Computed values

optB88-vdW run on Hf2TiSe6 (space group P-3m1, trigonal) finished: V/N = 25 Å3/atom
DFT (PBE) run on Ba2SnTiO6 (space group P4/mmm, tetragonal), at 8 gigapascals finished: V/N = 13 Å3/atom
SevenNet-l3i5 (machine-learned potential) run on niobium diselenide (space group Pa-3, cubic), at 3 gigapascals finished: V/N = 22 Å3/atom; vs observed: NbSe2 (P-6m2) at ambient pressure: volume = 21.56 Å³/atom (diffraction)
r2SCAN meta-GGA run on ordered MnSe0.5Te0.5 (space group P2/m, monoclinic), uniaxial [001] strain of +3% finished: V/N = 23 Å3/atom
DFT (PBEsol) run on lead hafnate (space group I4/m, tetragonal) finished: V/N = 17 Å3/atom; vs observed: PbHfO3 (Pbam): volume = 14.12 Å³/atom (diffraction)
MACE-MPA-0 (machine-learned potential) run on Ge2Si3C5 (space group R3m) finished: V/N = 12 Å3/atom
DFT (PBE) run on TiIn (space group P-6m2, hexagonal) finished: V/N = 20 Å3/atom
DFT (PBE) run on ordered Sn0.25Si0.25Ge0.5 (space group P3m1, trigonal) finished: V/N = 26 Å3/atom
PET-OMat-S (machine-learned potential) run on La3Ni2 (space group R-3) finished: V/N = 26 Å3/atom
DFT (PBE) run on Si2GeO6 (space group C2, monoclinic), -1.5% biaxial strain parallel to (001) finished: V/N = 13 Å3/atom
WC run on NaCl-type aluminum antimonide finished: V/N = 23 Å3/atom; vs observed: AlSb (F-43m): volume = 28.86 Å³/atom (diffraction)
PET-OMat-S (machine-learned potential) run on RuSi2 (space group Fm-3m, cubic) finished: V/N = 15 Å3/atom
rev-vdW-DF2 run on InAl3B2N6 (space group Cm, monoclinic) finished: V/N = 12 Å3/atom
DFT (PBE) run on AgInOS (space group P3m1, trigonal), at 1 gigapascals finished: V/N = 20 Å3/atom
r2SCAN meta-GGA run on WMoIrPt (space group Pmm2), +2% uniaxial strain along [001] finished: V/N = 15 Å3/atom
DFT (PBEsol) run on Sc4O3S3 (space group P2/m, monoclinic), at 8 gigapascals finished: V/N = 14 Å3/atom